Task: estimate the PBEsol on HSE06 bands+SOC result for GaBNP (P3m1) (ε_biax = -4.5% in the (10-10) plane).
Answer: 300 K electron mobility averaged over x, y and z 869.2 cm² V⁻¹ s⁻¹, mean mobility of electrons parallel to the strained plane at T = 300 K 850.4 cm² V⁻¹ s⁻¹, out-of-plane electron mobility at 300 K under in-plane strain 906.9 cm² V⁻¹ s⁻¹, μh (300 K, directional average) 302.8 cm² V⁻¹ s⁻¹, 300 K average hole mobility in the plane of the applied strain 341.6 cm² V⁻¹ s⁻¹ and μh (300 K, perpendicular to the strained plane) 225.3 cm² V⁻¹ s⁻¹

Task: estimate the HSE06 hybrid DFT result for HgBe3S2Se2 (Fmm2).
Answer: hole effective mass (harmonic mean over directions) 0.354 mₑ and ΔH_mix relative to Be2SSe (P-4m2) and Hg2SSe (P-4m2) 63.84 meV/atom

Q: What does DFT (PBEsol) give for SnCaKRbO4 (P2/m)?
A: The formation enthalpy is -1.99 eV per atom.

Q: What does DFT-LDA give for Ca6SeS5 (P-62m) (remark: without LO-TO splitting)?
A: The highest phonon wavenumber at q = 0 (without LO–TO splitting) is 319 1/cm.

Q: What does MACE-MPA-0 (machine-learned potential) give for NiAs-type NbS (+2% strain along the [1-100] axis, no transverse cell relaxation)?
A: The elastic strain energy is 5.425 meV/atom and the longitudinal stress in uniaxial tension (+) or compression (−) is 5.448 GPa.

Task: estimate the DD-r2SCANH result for RbNa2BN2 (I4/mmm).
Answer: calculated minimum direct band gap 5.074 eV

Q: What does DFT (PBEsol) give for Y4CS3 (I4/mmm)?
A: The intrinsic resistivity at 300 K is 23.6 uOhm cm.

Q: What does r2SCAN meta-GGA give for CuNiIrBa (R3m) (ε_biax = +0.8% in the (0001) plane)?
A: The out-of-plane strain ε⊥ for the (0001) orientation is -0.291 %.

Q: What does DFT (PBEsol) give for AlGa4AuSb6 (P3m1)?
A: The density of electronic states g(E) within roughly 0.4 eV on either side of the Fermi level is 0.262 states/eV per atom, the G_VRH is 18.19 GPa, the Hill-averaged Young's modulus is 49.09 GPa, the elastic constant C11 is 82.50 GPa, the elastic constant C12 is 38.94 GPa and the elastic constant C13 is 39.03 GPa.

Q: What does DFT-LDA give for Al3CuWNb (R3m)?
A: The calculated band gap is 0.00 eV.

Task: estimate the DFT (PBEsol) result for Sn6SiC (P3m1) (ε_biax = +0.75% in the (0001) plane).
Answer: volume per atom 28.1 Å3/atom

Task: estimate the SevenNet-l3i5 (machine-learned potential) result for purple plague (Al2Au) (Fm-3m) (ε_biax = +2.4% in the (001) plane).
Answer: volume per atom 18.8 Å3/atom
Experiment gives unstrained Al2Au (Fm-3m) a volume of 18.00 Å³/atom (diffraction).

Task: estimate the r2SCAN meta-GGA result for MgSbO3 (R-3) (remark: without LO-TO splitting).
Answer: highest phonon wavenumber at q = 0 (without LO–TO splitting) 671 1/cm

Q: What does DFT (PBEsol) give for Au2KRbC4 (I4/mmm)?
A: The average high-frequency dielectric constant is 4.155, the n_avg (long-wavelength limit, mean over directions) is 2.038 and the birefringence n∥ − n⊥ relative to the optic axis is 0.944.

Task: estimate the DFT-LDA result for TiS2 (P42/mnm) (at 2 GPa) (remark: without LO-TO splitting).
Answer: highest phonon wavenumber at q = 0 (without LO–TO splitting) 434 1/cm

Q: What does DFT (PBEsol) give for velikite (SnHgCu2S4) (under uniaxial strain of +2% in the [110] direction) (remark: without LO-TO splitting)?
A: The highest phonon wavenumber at q = 0 (without LO–TO splitting) is 334 1/cm.